We ran r2SCAN on CsKMg2SbAs (Imm2) and found that its V/N is 33 A^3/atom.
We ran HSE06 on HgAu₂GeTe₄ (I4̄2m) and found that its V/N is 32 A^3/atom.
We ran LAK on WC-type ZrTe (under uniaxial strain of -1.5% in the [112̄0] direction) and found that its V/N is 25 A^3/atom. In experiments on unstrained ZrTe (P-6m2), the volume is 23.68 Å³/atom (diffraction).
When Zn₂MgTe₃ (P3m1) is calculated with r2SCAN, the V/N is 30 A^3/atom.
We ran Stillinger-Weber (force field) on Hg₂Cd₂SeS₂Te (Pm) (under uniaxial strain of -2% in the [010] direction) and found that its V/N is 27 A^3/atom.
When ZrNi₂Ge₂ (I4/mmm) is calculated with HSE12s+SOC, the V/N is 14 A^3/atom.
We ran r2SCAN on Zn₄LaBa (P6/mmm) and found that its V/N is 25 A^3/atom.
When ReSSe (C2/m) is calculated with optPBE-vdW, the V/N is 19 A^3/atom.